As measured, PbSnO3 (Fd-3m) has a band gap of 2.8 eV (powder, UV-vis diffuse reflectance). Calculations on cubic perovskite PbSnO₃ with GW (G0W0@PBE) yield a calculated minimum direct energy gap of 3.282 eV.
With PBE, we obtain for ZrPtS4 (P2/m) (-4.5% uniaxial strain along [010], other dimensions held) a calculated minimum direct energy gap of 0.620 eV.
With WC, we obtain for Cd₂Zn₃S₅ (R3m, #160) a calculated minimum direct energy gap of 1.518 eV.
Calculations on InGaAl₂P₄ (Pm, #6) (+0.75% uniaxial strain along [010]) with r2SCAN yield a calculated minimum direct energy gap of 1.812 eV.
As measured, unstrained MoTe2 (P63/mmc) has a smallest direct gap of 1.03 eV (room-temperature photoluminescence). With GW (G0W0@LDA), we obtain for 2H-MoTe₂ (-1% biaxial strain in the (0001) plane) a calculated minimum direct energy gap of 1.432 eV.
Calculations on Al3Ta3N8 (P-6) with PBEsol yield a calculated minimum direct energy gap of 1.792 eV.
Experiment gives unstrained ZnO (hexagonal, P63mc) a band gap of 3.3 eV. Calculations on ZnO (+1.5% biaxial strain in the (0001) plane) with B3LYP yield a calculated minimum direct energy gap of 2.891 eV.
With HSE06@PBE, we obtain for AlPO₄ (I4̄, #82) (-1.2% uniaxial strain along [110]) a calculated minimum direct energy gap of 7.592 eV.
With HSE06@PBE, we obtain for Na3BrI2 (P4/mmm) a calculated minimum direct energy gap of 3.428 eV.
Measurements on unstrained BaTiO3 (Pm-3m) find a band gap of 3.41 eV (thermal gap from high-temperature equilibrium conductivity (above 600 C), conductivity minimum vs PO2). With GW (G0W0@PBE), we obtain for cubic BaTiO₃ (+3.38% shear strain between [001] and [110]) a calculated minimum direct energy gap of 2.930 eV.
Calculations on BAl₅N₅P (P3m1, #156) (+0.8% uniaxial strain along [0001]) with rVV10 yield a calculated minimum direct energy gap of 1.630 eV.
When unstrained ZnTe (F-43m) is measured, the band gap is 2.28 eV (298 K). Calculations on ZnTe (F-43m) (+3.6% biaxial strain in the (001) plane) with PBEsol+D3 yield a calculated minimum direct energy gap of 0.676 eV.
With GLLB-SC, we obtain for Ba₂SrTi₃O₉ (Cmmm, #65) (at 4 GPa) a calculated minimum direct energy gap of 3.901 eV.
When LiInTe2 (I-42d) is measured, the band gap is 1.46 eV (chalcopyrite). With HSE06, we obtain for chalcopyrite LiInTe2 (I-42d) a calculated minimum direct energy gap of 2.137 eV.
Calculations on In₃Ga₂Al₃P₈ (Cm, #8) (-1.5% biaxial strain in the (001) plane) with LDA (remark: doubtful: the result may owe much to the strain of another method's geometry) yield a calculated minimum direct energy gap of 1.266 eV.
Calculations on SiGe (P3m1, #156) with GW (G0W0@PBE) yield a calculated minimum direct energy gap of 1.310 eV.
When unstrained InGaZnO4 (R-3m) is measured, the band gap is 3.5 eV (single crystal). Calculations on InGaZnO₄ (R3m, #160) (+1% biaxial strain in the (0001) plane) with PBEsol yield a calculated minimum direct energy gap of 1.141 eV.
Calculations on WSeTe (P3m1) with PBE+D3(BJ) yield a calculated minimum direct energy gap of 0.803 eV.
Calculations on Cs₄HFI₂ (Cmmm, #65) with PW91 yield a calculated minimum direct energy gap of 3.214 eV.
Calculations on Sc₂LuAlO₆ (R3, #146) with HSE06 yield a calculated minimum direct energy gap of 6.368 eV.
Calculations on ZrSiC₂ (P6₃mc, #186) with GW (G0W0@PBE) yield a calculated minimum direct energy gap of 1.170 eV.
Calculations on GeSi3O8 (Immm) with mBJ yield a calculated minimum direct energy gap of 5.604 eV.
In the lab, GaAlO3 (alloy, R-3c) shows a band gap of 6.45 eV (film, XPS energy-loss onset). With HSE06@PBE, we obtain for beta-GaAlO₃ (+1.2% biaxial strain in the (010) plane) a calculated minimum direct energy gap of 4.923 eV.
With PBE, we obtain for α-CdSO₄ a calculated minimum direct energy gap of 3.609 eV.
Calculations on Al4PAs3 (Amm2) with GW (G0W0@PBEsol) yield a calculated minimum direct energy gap of 1.990 eV.
Calculations on a 2D sheet of ScInSe₂Te with PBEsol yield a calculated minimum direct energy gap of 1.289 eV.
With HSE06@PBE, we obtain for Li₂NbBiO₆ (R3, #146) a calculated minimum direct energy gap of 2.983 eV.
Experiment gives unstrained BaZr0.5Sn0.5O3 (alloy, Pm-3m) a band gap of 4.2 eV (UV-vis diffuse reflectance at room temperature). With WC, we obtain for Ba₂ZrSnO₆ (P4/mmm, #123) (+3.6% biaxial strain in the (110) plane) a calculated minimum direct energy gap of 3.036 eV.
With WC, we obtain for InGaAlP₃ (P3m1, #156) a calculated minimum direct energy gap of 1.051 eV.
With PBEsol, we obtain for a 2D sheet of GeSnS₂Se₂ (-2.4% biaxial strain in its plane) (remark: doubtful: the gap is so narrow that the bands may be crossed or inverted) a calculated minimum direct energy gap of 0.209 eV.
As measured, Ga2AlN3 (alloy, P63mc) has a band gap of 4.09 eV (film, photoluminescence peak). Calculations on Ga2AlN3 (C2/m) with HSEsol yield a calculated minimum direct energy gap of 2.158 eV.
With r2SCAN, we obtain for HfGeSi4N8 (Pm) a calculated minimum direct energy gap of 3.443 eV.